formula; space group; case; functional; computed band gap [eV]; experiment
ZnTe; F-43m; +4.5% shear strain between [001] and [110]; SCAN+rVV10; 1.48; unstrained ZnTe (F-43m): band gap 2.26 eV
orthorhombic MnAlF5; Immm; -; LDA; 2.57; -
Mg5ZnTe6; P-31m; +1% uniaxial strain along [0001]; PBEsol; 0.00; -
hexagonal RbBaAs; P6_3/mmc; keeping the KBaAs lattice; HSE06; 1.19; -